Simulation summary

When the (100) surface of Pt1 Si2 V2 (P4/mbm) (film thickness 6.2 Å) is calculated with HSE06 hybrid DFT, the calculated band gap is 0.00 eV.
When NaLiTiCrSe4 (P2/m) is calculated with HSE06 hybrid DFT, the highest spin moment of any atom is 3.183 Bohr magnetons.
When Ac1 Cl4 K1 (Fd3̄m) is calculated with PET-MAD-S 1.6 (machine-learned potential), the formation energy is -2.58 eV/atom.
When a Ga-on-Al substitution (site 1 of 2) in Al3 Mn1 (I4/mmm) (1-in-27 replacement) is calculated with PBEsol+DMFT, the largest lasting magnetic moment of any d shell in the paramagnetic regime is 1.726 Bohr magnetons and the largest instantaneous d-electron local moment is 2.415 Bohr magnetons.
We ran HSE06 hybrid DFT on a neutral Ge-on-Ir antisite defect (site 2 of 3) in Ca2 Ge3 Ir4 Zn1 (P4̄m2) (supercell size: 30 atoms) and found that its density of states within about 0.4 eV of the Fermi energy is 0.326 states/eV per atom.
We ran DFT (PBEsol) on the (110) surface of post-perovskite NaCoF₃ (film thickness 11.4 Å) (remark: doubtful: the cell isn't fully relaxed) and found that its net magnetization is 0.60 μ_B/atom.
We ran r2SCAN meta-GGA on a neutral F interstitial in hexagonal silver nickelate (P6₃/mmc) (supercell size: 32 atoms) and found that its total magnetization of the cell is 9 Bohr magnetons.
We ran mBEEF on a neutral missing S atom (site 7 of 7) in Mo3 S7 Se1 Ti1 (Pm) (supercell size: 24 atoms) and found that its density of states within about 0.4 eV of the Fermi energy is 0.353 states/eV per atom.
When a Mn-on-Ta substitution in gamma′-TaCo₃ (1-in-8 replacement) is calculated with DFT (PBEsol), the density of states within about 0.4 eV of the Fermi energy is 1.123 states/eV per atom, the spin polarisation in the vicinity of the Fermi level is -10.33 %, the total magnetization of the cell is 0.285 Bohr magnetons and the highest spin moment of any atom is 1.162 Bohr magnetons.
When a neutral missing S atom (site 1 of 3) in S3 Se2 Te1 Zn6 (Cm) (supercell size: 36 atoms) is calculated with DFT-LDA, the calculated largest Eg near the Fermi energy is 1.170 eV and the calculated energy gap between occupied and unoccupied states is 1.170 eV.
We ran N12 on a Ta-on-In substitution in chalcopyrite copper indium telluride (1-in-8 replacement) (remark: doubtful) and found that its calculated largest Eg near the Fermi energy is 0.212 eV. In experiments on undoped CuInTe2 (I-42d), the band gap is 1.06 eV.
When a neutral Ni self-interstitial in In3 La3 Ni1 Pt2 (P31m) (27-site supercell, all Δμ = 0 relative to the elemental phases) is calculated with SevenNet-l3i5 (machine-learned potential), the energy of formation is 0.99 eV.
We ran DFT (PBEsol) on Ga2 In1 Rh8 Ti2 Zn3 (I4/mmm) and found that its density of states within about 0.4 eV of the Fermi energy is 0.254 states/eV per atom and its mixing enthalpy with respect to P4/mmm TiRh₄Zn₂Ga and P4/mmm TiRh₄In₂Ga is 5.277 meV atom⁻¹.
We ran r2SCAN meta-GGA on the (0001) surface of C2 Nb3 (R3̄c) (film thickness 7.5 Å) and found that its density of states within about 0.2 eV of the Fermi energy is 0.734 states/eV per atom.
When Cr2 Hf1 N5 Zr2 (C2/m) is calculated with DFT (PBEsol), the formation energy is -1.31 eV/atom.
We ran r2SCAN+D4 on a Br-on-Te substitution (site 4 of 5) in Cd1 Mg1 Te5 Zn3 (Imm2) (10% Br substitution) and found that its calculated largest Eg near the Fermi energy is 1.599 eV and its calculated energy gap between occupied and unoccupied states is 0.000 eV.
When Sc on a lattice site in vanadium (Im3̄m) (1-in-32 replacement) is calculated with HISS, the density of states within about 0.4 eV of the Fermi energy is 0.878 states/eV per atom.
We ran MS-B86bl on an As-on-Te substitution (site 2 of 3) in Cd4 Hg1 Se2 Te3 (Cm) (1-in-9 replacement) (remark: doubtful: it includes the strain energy of another functional's geometry) and found that its substitution energy is 1.03 eV.
We ran HISS on the (112̄0) surface of As2 Cd1 Na4 (R3̄m) (film thickness 5.1 Å) and found that its IP is 3.57 eV.
When the (100) surface of Cs2GeF2Cl4 (I4/mmm) (7.0 Å film) is calculated with HSE06 hybrid DFT, the specific surface energy is 0.08 J m-2.
When Cd2 S3 Se1 Sn1 (P1) is calculated with r2SCAN meta-GGA, the direction-averaged hole mass mh (harmonic mean) is 0.432 m_e and the mixing enthalpy with respect to I4̄ Cd₂SnSe₄ and I4̄ Cd₂SnS₄ is 1.645 meV atom⁻¹.
We ran DFT (PBEsol) on Ru7 Ta6 (R3̄m) and found that its frequency of the lowest Γ-point optical mode (negative values denote imaginary frequencies) is -63.02 cm-1.
We ran r2SCAN meta-GGA on a Se-on-Sb substitution (site 3 of 3) in Al1 Ga4 Sb5 (F222) (1-in-15 replacement) and found that its density of states within about 0.4 eV of the Fermi energy is 0.363 states/eV per atom.
We ran DFT-LDA on a neutral Zr-on-Ag antisite defect in Ag1 Zr5 (P4/mmm) (supercell size: 24 atoms) and found that its density of states within about 0.4 eV of the Fermi energy is 1.283 states/eV per atom.
When a P-on-Si substitution (site 4 of 9) in Ge1 Si9 Sn2 (Pmm2) (1-in-36 replacement) is calculated with r2SCAN meta-GGA, the cell parameter a is 3.986 Å, the b lattice parameter is 4.011 Å, the lattice constant c is 16.83 Å, the avg. dopant–NN distance (4 neighbors) is 2.369 Å and the lattice volume change on a per-atom basis is -0.539 %.
When a Sb-on-Nb substitution in tetragonal perovskite potassium niobate (25% Sb substitution) is calculated with PBE0-1/3, the calculated largest Eg near the Fermi energy is 5.243 eV and the calculated energy gap between occupied and unoccupied states is 5.243 eV.
We ran HSE06 hybrid DFT on a W-on-Al substitution in CsCl-type ruthenium aluminide (1-in-16 replacement) and found that its density of states within about 0.4 eV of the Fermi energy is 0.518 states/eV per atom.
When Al1 B1 In1 Sb3 (Cm) is calculated with DFT (PBEsol), the formation energy is 0.23 eV/atom.
We ran HSE06 hybrid DFT on the (110) surface of Hf5 In3 (P4/mmm) (film thickness 6.5 Å) and found that its density of states within about 0.2 eV of the Fermi energy is 0.828 states/eV per atom.
We ran HSE12s on Al4 Co6 Cu1 Ni1 (I4/mmm) (remark: doubtful: the cell isn't fully relaxed) and found that its density of states within about 0.4 eV of the Fermi energy is 0.323 states/eV per atom, its spin polarisation in the vicinity of the Fermi level is -36.33 %, its highest spin moment of any atom is 1.964 Bohr magnetons and its mixing enthalpy with respect to P4/mmm CuCo₃Al₂ and P4/mmm NiCo₃Al₂ is 28.69 meV atom⁻¹.
When Ga4 Mo1 Rh5 (P4/mmm) is calculated with N12, the density of states within about 0.2 eV of the Fermi energy is 0.481 states/eV per atom.
We ran HISS on Ca4 Sr3 (I4/mmm) and found that its density of states within about 0.4 eV of the Fermi energy is 1.018 states/eV per atom.